Simulation summary

NbAu7 [Im-3m, cubic] by DFT (r2SCAN) => density of states within about 0.2 eV of the Fermi energy 1.264 states/eV per atom
PtCuAl2 [P4mm, tetragonal] by DFT (r2SCAN) => density of states within about 0.2 eV of the Fermi energy 0.241 states/eV per atom, average v_F 8.858 10⁵ m/s
TiMoS3Te [P3m1, trigonal] by PBE+D3(BJ) => E_f -0.94 eV/atom
BiFeO3 [R3c, rhombohedral] by DFT (r2SCAN) (remark: not the ground state; doubtful) => ΔE (vs. C2/m phase) -14.00 meV/atom
Ti2MoFe [P2/m, monoclinic], uniaxially strained by +1% along [001] by DFT (PBE) => unit-cell parameter a 2.756 Å, unit-cell edge length b 4.125 Å, lattice parameter c 5.192 Å, calculated density 7.032 g/cm³, mean distance to the closest neighbouring atom 2.568 Å, minimum first-shell distance around Mo 2.607 Å
PtHf3C3Sn [P3m1, trigonal], P = 6 GPa by DFT (PBEsol) => density of states within about 0.2 eV of the Fermi energy 0.261 states/eV per atom
ordered Cd0.5Zn0.5Se [P-4m2, tetragonal], (001)-plane biaxial strain: +3% by DFT (r2SCAN) => elastic strain energy 7.348 meV/atom, average in-plane normal stress (+ tensile, − compressive) 1.607 GPa
Fe5Co3Pt2 [P4/mmm, tetragonal], using the Fe5Co3Ni2 cell parameters by WC => density of states within about 0.2 eV of the Fermi energy 0.963 states/eV per atom, spin polarization near the Fermi level -45.33 %, largest on-site spin moment 2.682 μB
Sn3Si7 [R3m], -1% biaxial strain in the (0001) plane by DFT (PBEsol) => theoretical band gap 0.00 eV
ScBi2TiO6 [R3, rhombohedral] by DFT (PBE) => mean atomic volume 13.3 Å^3/atom
GeSi3 [R3m] by CHGNet 0.3.0 (machine-learned potential) => lowest optical-branch frequency at the BZ center (negative for an imaginary mode) 88.43 cm⁻¹
AuAg [R-3m] by vdW-DF => mean atomic volume 18.8 Å^3/atom
BSb, ultrathin sheet by WC => ionization potential 4.57 eV
alpha-Ti [P63/mmc], +1.6% biaxial strain in the (0001) plane by DFT (PBE) => mean atomic volume 17.6 Å^3/atom [experiment: unstrained Ti (P63/mmc): volume = 17.64 Å³/atom (diffraction)]
GeTiO3 [R-3, rhombohedral] by DFT (PBE) (remark: doubtful: it includes the strain energy of another functional's geometry) => E_f -2.25 eV/atom
KLaSn2O6 [P4/mmm, tetragonal] by PBE+D3 => electron band mass 0.17 m_0
zinc-blende CdTe [F-43m, cubic], uniaxially strained by +1% along [111] by r²SCAN+D3(BJ) => mean atomic volume 34.5 Å^3/atom [experiment: unstrained CdTe (F-43m): volume = 34.01 Å³/atom (diffraction)]
ordered Hf0.25Zr0.25Ti0.5N [F222, orthorhombic] by DFT (r2SCAN) => unit-cell parameter a 6.251 Å, unit-cell edge length b 6.260 Å, lattice parameter c 8.805 Å, calculated density 8.126 g/cm³, mean distance to the closest neighbouring atom 2.183 Å
Li2MgMnPd4 [R-3m, rhombohedral], (0001)-plane biaxial strain: -2.4% by DFT (PBEsol) => strain perpendicular to the (0001) plane 1.774 %
RhRu2 [P-3m1, trigonal] by DFT (r2SCAN) => density of states within about 0.2 eV of the Fermi energy 1.045 states/eV per atom, average v_F 5.441 10⁵ m/s
FePt2Ni4 [R-3m, rhombohedral], -2.4% biaxial strain in (0001), no Poisson relaxation by EAM (force field) => elastic strain energy 20.23 meV/atom, average in-plane normal stress (+ tensile, − compressive) -12.00 GPa
ordered In0.75Ga0.25Se [P3m1, trigonal], (10-10)-plane biaxial strain: -1% by PBE+D3(BJ) => lattice parameter c 16.31 Å, calculated density 5.484 g/cm³, mean distance to the closest neighbouring atom 2.609 Å, minimum first-shell distance around Ga 2.529 Å, maximum distance from Ga to its first-shell neighbors 2.619 Å, strain perpendicular to the (10-10) plane 0.519 %
HfSn3O8 [C222, orthorhombic], using the HfTi3O8 cell parameters by DFT (PBEsol) => hole conductivity effective mass (directional harmonic mean) 2.062 m_0
MgZnSe2 [P3m1] by PBE+D3(BJ) => theoretical minimum direct band gap 1.546 eV